Computed values

| crystal | space group | case | experiment | method | remark | result |
|---|---|---|---|---|---|---|
| BaSr2Ti3O9 | P-3m1, no. 164 | +2.4% uniaxial strain along [11-20], other dimensions held | - | mBJ | doubtful: the result may have an error that comes from the set-up or the analysis | electron band mass 0.81 m_0 |
| Sc2Bi2TeSe | P4mm, no. 99 | +1% biaxial strain in the (100) plane | - | LDA | - | electronic DOS in a window of about ±0.2 eV centered on the Fermi energy 0.183 states/eV per atom |
| fct iron platinum | - | - | - | v2-sregTM | - | calculated band gap 0.0 eV |
| Ag2MgSnSe2Te2 | C2 | - | - | HSE | - | electron band mass 0.13 m_0 |
| CsRbNa2Cd2O4 | C2, no. 5 | - | - | r²SCAN | - | lattice parameter along the a axis 7.264 Å; lattice parameter b 10.29 Å; cell length c 6.129 Å; crystal density 4.945 g/cc; mean nearest-neighbour (NN) spacing 2.408 Å; conventional unit-cell parameter β 125.8 ° |
| Ti3TaCo4Al4 | Pmm2, no. 25 | - | - | PET-OMat-S (machine-learned potential) | - | enthalpy of formation -0.3 eV atom⁻¹ |
| V2CrB6 | P6/mmm, no. 191 | - | - | MACE-MPA-0 (machine-learned potential) | - | elastic stiffness constant C44 223.0 GPa; ν_VRH 0.198; speed of sound (longitudinal, polycrystalline) 10.95 km s⁻¹; v_t (polycrystal) 6.720 km s⁻¹; θ_D from the mean sound velocity 1119 K |
| Ag2BiF8 | C2/m, no. 12 | - | - | rev-vdW-DF2 | - | atomic volume 16 A^3/atom |
| Na2Li2CaBi2 | R-3m | - | - | r²SCAN | - | elastic stiffness constant C13 15.04 GPa; elastic stiffness constant C33 40.39 GPa; elastic stiffness constant C44 18.35 GPa; ν_VRH 0.203; speed of sound (longitudinal, polycrystalline) 3.386 km s⁻¹; v_t (polycrystal) 2.066 km s⁻¹ |
| MnAgIn2Te4 | I-42m, no. 121 | - | - | GGA-PBEsol | - | total magnetic moment per atom 0.5 Bohr magnetons per atom |
| SbOBr (antimonyl bromide) | P4/nmm, no. 129 | - | - | HSE06+BSE | - | median photon energy hν for optical transitions 5.097 eV |
| C4H4N8O2 | P21/c | -1.2% uniaxial strain along [001] | - | HSE06+D3 | - | distance from N to its farthest first-shell neighbor 1.407 Å; mean strain normal to the load axis 0.487 % |
| Co2CuSn | Fm-3m | - | - | r²SCAN | - | crystal density 9.820 g/cc; mean nearest-neighbour (NN) spacing 2.545 Å; lattice parameter along the a axis 5.877 Å; average distance from the Co site to its 8 nearest neighbors 2.545 Å |
| NbVN2 | Pmm2, no. 25 | +0.5% uniaxial strain along [010] | - | r²SCAN | - | lattice parameter along the a axis 2.768 Å; lattice parameter b 2.874 Å; cell length c 4.915 Å; crystal density 7.298 g/cc; mean nearest-neighbour (NN) spacing 2.132 Å; shortest center-to-vertex distance in the N coordination polyhedron 2.107 Å |
| ordered SnS0.2Te0.8 | Imm2, no. 44 | - | - | MACE-MPA-0 (machine-learned potential) | - | enthalpy of formation -0.3 eV atom⁻¹ |
| t-lanthanum orthovanadate | - | +0.75% biaxial strain in the (001) plane | unstrained LaVO4 (P21/c): volume = 13.91 Å³/atom (diffraction) | GGA-PBEsol | - | atomic volume 15 A^3/atom |